DFT results

Formula	Symmetry	Case	Theory	Remark	Result	experiment
CdCuF4	I4/mcm, No. 140	-	PBE	-	lattice parameter a 5.449 Å; lattice parameter c 10.42 Å; volumetric mass density 5.410 g/cm³; average nearest-neighbor distance ⟨d_NN⟩ 1.997 Å; average bond length from Cd to its 8 closest atoms 2.370 Å	a = 5.328, c = 10.32 Å (293 K, diffraction)
In	-	(111)-cut slab, about 8 Å thick, with Nb for the outermost In	r2SCAN	-	theoretical energy band gap 0.00 eV	-
BiSbS3	Cm, No. 8	nanosheet, 3 layers	HSE06@PBE	doubtful	CBM depth below vacuum 5.26 eV	-
W2Mo(10-10) slab	P-3m1, No. 164	15.4 Å film	LDA	-	average nearest-neighbor distance ⟨d_NN⟩ 2.626 Å; film thickness measured between the outermost atomic centers 13.71 Å; shortest interatomic distance 2.519 Å	-
Ti2FeCo2Ga	Cmcm	-	r2SCAN	doubtful	mean density of states in a window of roughly ±0.4 eV centred on E_F 0.793 states/eV per atom; electron spin polarization in an energy window around E_F -21.02 %; largest on-site spin moment 2.458 Bohr magnetons	-
SnSiGe2(11-20) slab	R3m, No. 160	6.3 Å film, hydrogen-capped	PBE	-	nucleus-to-nucleus film thickness excluding hydrogen atoms 4.325 Å; minimum interatomic distance excluding H atoms 2.418 Å	-
Ge4S7Se	P3m1, No. 156	P-for-S substitution (PS) (site 2 of 7), 3.57% P	PBE+D3(BJ)	doubtful	total magnetic moment per cell 0.250 Bohr magnetons; largest on-site spin moment 0.055 Bohr magnetons	-
YScInN3	I4mm	(110) surface, 7.1 Å film	PBE	-	average nearest-neighbor distance ⟨d_NN⟩ 2.253 Å; film thickness measured between the outermost atomic centers 4.815 Å; shortest interatomic distance 2.162 Å	-
MgCdZn2O4	P3m1, No. 156	N-for-O substitution (NO) (site 4 of 8), 12.5% N	AM05	-	theoretical electronic gap between occupied and empty levels 0.000 eV	-
CdZn5S3Se3	P3m1	-	MACE-MPA-0+D3(BJ) (machine-learned potential)	-	B_0 66 GPa	-
InGaAlP3	Cm, No. 8	-	r2SCAN	-	theoretical direct gap E_g,dir 2.021 eV	-
YScN2	P4/nmm	(100) surface, 8.4 Å film	r2SCAN	-	E_vac − E_VBM 2.78 eV	-
NiAl2(11-20) slab	P-3m1, No. 164	11.1 Å film	PBEsol	-	work function 4.32 eV	-
orthorhombic SrHfO3(100) slab	Pnma, No. 62	5.8 Å film	LDA	-	E_vac − E_VBM 4.97 eV	-
Cu3Ga	P63/mmc	(0001) surface, 8.5 Å film	PBE	-	average nearest-neighbor distance ⟨d_NN⟩ 2.609 Å; film thickness measured between the outermost atomic centers 6.826 Å; shortest interatomic distance 2.605 Å	-
ZrMoTe4	P21/m, No. 11	-	rVV10	-	mean density of states in a window of roughly ±0.4 eV centred on E_F 0.451 states/eV per atom	-